Simulation summary

When beta1-Ni$_3$Si is calculated with BEEF-vdW, the C$_{33}$ is 296 GPa, the C$_{44}$ is 127 GPa and the C$_{66}$ is 127 GPa.
When SnZr$_2$C MAX phase is calculated with r2SCAN+D3, the C$_{33}$ is 256 GPa, the C$_{44}$ is 101 GPa and the C$_{66}$ is 88.9 GPa.
When chalcopyrite InCuSe$_2$ [I$\bar{4}$2d] is calculated with r2SCAN+D4, the C$_{33}$ is 82.5 GPa, the C$_{44}$ is 33.5 GPa and the C$_{66}$ is 33.0 GPa.
When layered LiCoO2 is calculated with vdW-DF-cx, the C$_{33}$ is 226 GPa, the C$_{44}$ is 68.0 GPa and the C$_{66}$ is 129 GPa.
We ran revTPSS on cubic perovskite MnKF$_3$ and found that its C$_{33}$ is 114 GPa, its C$_{44}$ is 23.8 GPa and its C$_{66}$ is 23.8 GPa. In experiments on it, the C44 is 27.27 GPa (perovskite, 293 K, sound velocity).
We ran PBE0 on Fe$_2$Ca$_3$Si$_3$O$_{12}$ [Ia$\bar{3}$d] and found that its C$_{33}$ is 282 GPa, its C$_{44}$ is 82.5 GPa and its C$_{66}$ is 82.5 GPa. Measurements on Fe2Ca3Si3O12 (Ia-3d) find a C44 of 85 GPa (andradite, garnet, single crystal, 298 K, 96 mol% andradite).
When ferroelectric NaNO$_2$ is calculated with r2SCAN+D4, the C$_{33}$ is 74.9 GPa, the C$_{44}$ is 15.7 GPa and the C$_{66}$ is 10.0 GPa.
We ran GGA-PBEsol on ZnCr2O4 [Fd-3m] and found that its C$_{33}$ is 266 GPa, its C$_{44}$ is 66.6 GPa and its C$_{66}$ is 66.6 GPa.
We ran r2SCAN+D3 on half-Heusler TiNiSn [F-43m] and found that its C$_{33}$ is 257 GPa, its C$_{44}$ is 75.3 GPa and its C$_{66}$ is 75.3 GPa.
When K2Cd(CN)4 [Fd-3m] is calculated with optB86b-vdW, the C$_{33}$ is 21.5 GPa, the C$_{44}$ is 2.0 GPa and the C$_{66}$ is 2.0 GPa.
We ran rev-vdW-DF2 on wurtzite GaN [P6$_3$mc] and found that its C$_{33}$ is 365 GPa, its C$_{44}$ is 89.6 GPa and its C$_{66}$ is 106 GPa. As measured, it has a C33 of 398 GPa (single crystal, 300 K), a C44 of 105 GPa (wurtzite) and a C66 of 123 GPa (give or take 10).
When jacobsite (Fe$_2$MnO$_4$) is calculated with PBE0, the C$_{33}$ is 234 GPa, the C$_{44}$ is 89.4 GPa and the C$_{66}$ is 89.4 GPa.
We ran GGA-PBE on V$_2$MnO$_4$ [Fd$\bar{3}$m] and found that its C$_{33}$ is 200 GPa, its C$_{44}$ is 41.5 GPa and its C$_{66}$ is 41.5 GPa.
When rutile ZnF$_2$ is calculated with revPBE, the C$_{33}$ is 168 GPa, the C$_{44}$ is 29.3 GPa and the C$_{66}$ is 64.8 GPa. When it is measured, the C33 is 192.2 GPa, the C44 is 39.5 GPa and the C66 is 80.7 GPa.
We ran vdW-DF2 on face-centered tetragonal In and found that its C$_{33}$ is 19.6 GPa, its C$_{44}$ is 1.2 GPa and its C$_{66}$ is 1.9 GPa. Experimentally, it has a C33 of 45.2 GPa (body-centered tetragonal, single crystal, 298 K, adiabatic), a C44 of 6.52 GPa (tetragonal, single crystal) and a C66 of 12.2 GPa (tetragonal, single crystal, 300 K, adiabatic).
We ran vdW-DF-cx on cubic TiEuO$_3$ and found that its C$_{33}$ is 361 GPa, its C$_{44}$ is 96.6 GPa and its C$_{66}$ is 96.6 GPa. As measured, TiEuO3 (Pm-3m) has a C44 of 116.3 GPa (cubic perovskite, single crystal, 288 K, resonant ultrasound spectroscopy).